double perovskite LiBa2ReO6 (Fm-3m): calculated and measured properties

Lattice constant a: calculated: DFT-HSE06 8.118 Å; DFT-PBEsol 8.079 Å; DFT-PBE 8.192 Å; DFT-r2SCAN 8.123 Å | lab: 8.118 Å (cubic ordered perovskite); 8.121 Å (single crystal, single-crystal diffraction)